magnesium orthotitanate (Mg2TiO4) (P-3m1, No. 164) by MACE-MPA-0 (machine-learned potential) (remark: without LO-TO splitting) => highest-frequency Γ mode without LO–TO splitting 738 cm⁻¹; vs experimental value: Mg2TiO4 (alloy, Fd-3m): highest zone-centre phonon 728 cm⁻¹ (Raman spectroscopy)